DFT results

According to DFT-PBEsol, orthorhombic ordered Cd0.25Zn0.75Se0.25Te0.75 (Pmm2) has a lattice parameter along the a axis of 4.300 Å, a unit cell dimension b of 8.560 Å, a lattice constant c of 6.079 Å, a D_calc of 5.717 g/cm^3 and a ⟨d_NN⟩ of 2.562 Å.
At the DFT-PBEsol level, orthorhombic Mo7CrN8 (Pmm2) ((001) plane strained biaxially by -1.2%) shows a lattice parameter along the a axis of 2.777 Å, a unit cell dimension b of 11.07 Å, a lattice constant c of 4.910 Å, a D_calc of 9.190 g/cm^3, a ⟨d_NN⟩ of 2.102 Å and a d_min(Mo–first shell) of 2.089 Å.
At the DFT-PBEsol level, rhombohedral Hf4TaC5 (R-3m) shows a lattice parameter along the a axis of 3.232 Å, a lattice constant c of 39.65 Å, a D_calc of 13.26 g/cm^3 and a ⟨d_NN⟩ of 2.273 Å.
As measured, unstrained CuCl2 (C2/m) has a density of 3.386 g/cm³ (anhydrous). According to rev-vdW-DF2, orthorhombic CuCl2 (Pnnm) ((010) plane strained biaxially by -2%) has a lattice parameter along the a axis of 3.747 Å, a unit cell dimension b of 11.01 Å, a lattice constant c of 3.217 Å, a D_calc of 3.363 g/cm^3, a ⟨d_NN⟩ of 2.257 Å and a d_min(Cu–first shell) of 2.257 Å.
According to rev-vdW-DF2, orthorhombic MnHfO2Br2 (Pmm2) has a lattice parameter along the a axis of 3.571 Å, a unit cell dimension b of 3.966 Å, a lattice constant c of 8.595 Å, a D_calc of 5.801 g/cm^3, a ⟨d_NN⟩ of 2.256 Å and a d_min(Mn–first shell) of 2.181 Å.
At the DFT-PBE level, IrPt (C2/m) (at 4 GPa) shows a lattice parameter along the a axis of 9.123 Å, a unit cell dimension b of 2.770 Å, a lattice constant c of 4.777 Å, a D_calc of 21.64 g/cm^3, a ⟨d_NN⟩ of 2.698 Å and a d_min(Pt–first shell) of 2.717 Å.
At the DFT-PBE level, Sr3In (Fm-3m) shows a lattice parameter along the a axis of 8.660 Å, a D_calc of 3.862 g/cm^3 and a ⟨d_NN⟩ of 3.750 Å.
At the DFT-PBE level, trigonal TiMoCN (P3m1) (under uniaxial strain of +1% in the [0001] direction) shows a lattice parameter along the a axis of 2.938 Å, a lattice constant c of 5.541 Å, a D_calc of 6.806 g/cm^3, a ⟨d_NN⟩ of 2.157 Å, a d_min(Mo–first shell) of 2.173 Å and a longest Mo–X distance (X = first-shell neighbor) of 2.245 Å.
At the DFT-PBE level, trigonal KAuSeO6 (P312) shows a lattice parameter along the a axis of 5.118 Å, a lattice constant c of 6.109 Å, a D_calc of 4.926 g/cm^3, a ⟨d_NN⟩ of 1.962 Å, a d_min(Au–first shell) of 2.034 Å and a longest Au–X distance (X = first-shell neighbor) of 2.034 Å.
At the DFT-PBEsol level, trigonal ordered In1.5Al1.5NAs2 (P3m1) shows a lattice parameter along the a axis of 3.856 Å, a lattice constant c of 19.43 Å, a D_calc of 4.999 g/cm^3, a ⟨d_NN⟩ of 2.285 Å, a d_min(Al–first shell) of 1.881 Å and a longest Al–X distance (X = first-shell neighbor) of 2.460 Å.
As measured, unstrained Ti3O (P312) has a = 5.142, c = 14.308 Å (cell quoted from ICSD entry 36055). At the DFT-PBEsol level, trigonal Ti3O (P312) ((0001) plane strained biaxially by -2%) shows a lattice parameter along the a axis of 4.996 Å, a lattice constant c of 14.26 Å, a D_calc of 5.160 g/cm^3, a ⟨d_NN⟩ of 2.080 Å, a d_min(Ti–first shell) of 2.079 Å and a longest Ti–X distance (X = first-shell neighbor) of 2.083 Å.
According to DFT-PBEsol, monoclinic In2GeSiO7 (Cm) ((010) plane strained biaxially by -2%) has a lattice parameter along the a axis of 6.458 Å, a unit cell dimension b of 8.971 Å, a lattice constant c of 4.749 Å, a D_calc of 5.458 g/cm^3, a ⟨d_NN⟩ of 1.760 Å and a d_min(O–first shell) of 1.602 Å.